Simulation summary

Compound  Symmetry  Theory  Remark  Formation energy from the elements [eV atom⁻¹]  expt.
Hf1 S4 Se2 W2  #8  PBE  doubtful: it includes the strain energy of another functional's geometry  -0.88  -
Hf1 O8 Ta1 Zr2  #21  PBE  doubtful: it includes the strain energy of another functional's geometry  -3.24  -
Au1 Cu1  #194  MACE-MPA-0 (machine-learned potential)  -  0.21  Au1 Cu1 (P4/mmm): formation enthalpy -17.99 kJ/mol (320 K, liquid tin solution calorimetry)
Co1 Fe2 Pt1  #160  PBE  -  0.02  -
Ag4OS  P-43m  PBEsol  -  -0.02  -
Al2 B4 N3 Sb3  #38  LDA  -  0.27  -
Ba1 La1 Mn2 Sb4  #107  SevenNet-0 (machine-learned potential)  -  -0.54  -
O6 Se1 W1  #191  PBEsol  -  -1.10  -
Mg2 O4 S2 Sn1 Zr1  #87  PBE  doubtful: it includes the strain energy of another functional's geometry  -1.59  -
ZrVSi4  P2/c  PBEsol  -  -0.56  -
Al2 Cu1 Pt1  #123  LDA  -  -0.61  -
Cd4 Hg1 Te5  #160  PBEsol  -  -0.33  -
As5 Ga6 P1  #156  PET-OMAD-S (machine-learned potential)  -  -0.32  -
As1 Li6 O8 P1  #195  LDA  doubtful: it includes the strain energy of another functional's geometry  -2.31  -
Te2MoO9  Cmmm  PBEsol  -  -1.23  -
Ag1 Cu1 In1  #156  RPBE  -  0.10  -